Simulation summary

| crystal | symmetry | case | method | calculated band gap [eV] | experiment |
|---|---|---|---|---|---|
| Ti3AuN | Pm-3m, cubic | +2% biaxial strain in the (001) plane | PBEsol+DMFT | 0.0 | - |
| Na2TlPO4 | Imm2, orthorhombic | - | mTASK | 5.9 | - |
| Al3B3P4As2 | P3m1, trigonal | - | HSEsol | 0.9 | - |
| MgSnNi2 | Fm-3m | - | HSE06 | 0.0 | - |
| wolframite-type GaNbO4 | - | - | M06 | 5.5 | - |
| YCuAl2 | Cmcm | - | vdW-DF-cx | 0.0 | - |
| LuBrI2 | P21/m, monoclinic | - | rev-vdW-DF2 | 2.4 | - |
| Mg2SeS | Pmc21, orthorhombic | - | LDA | 2.8 | - |
| Ga4SnSb2Te | I-42m, tetragonal | - | WC+SOC | 0.0 | - |
| InGaAl2Sb4 | Pmm2, orthorhombic | - | HSE06 | 1.1 | - |
| VMoSi2C4 | P3m1, trigonal | on the lattice of WMoSi2C4 | HSE06 | 0.0 | - |
| Ba2MgSeO6 | Fm-3m, cubic | on the lattice of Ba2MgTeO6 | M06 | 3.3 | - |
| GaAl5P5As | Cm | at 1 GPa | r2SCAN | 1.8 | - |
| Ti3Se5S | P31m, trigonal | - | rVV10 | 0.0 | - |
| SrPd2As2 | I4/mmm, tetragonal | - | HSE06 | 0.0 | band gap = 0 eV (a metal, no gap) |
| AlP | P42/mnm | - | evGW@r2SCAN | 3.0 | AlP (F-43m): band gap = 2.4 eV (300 K) |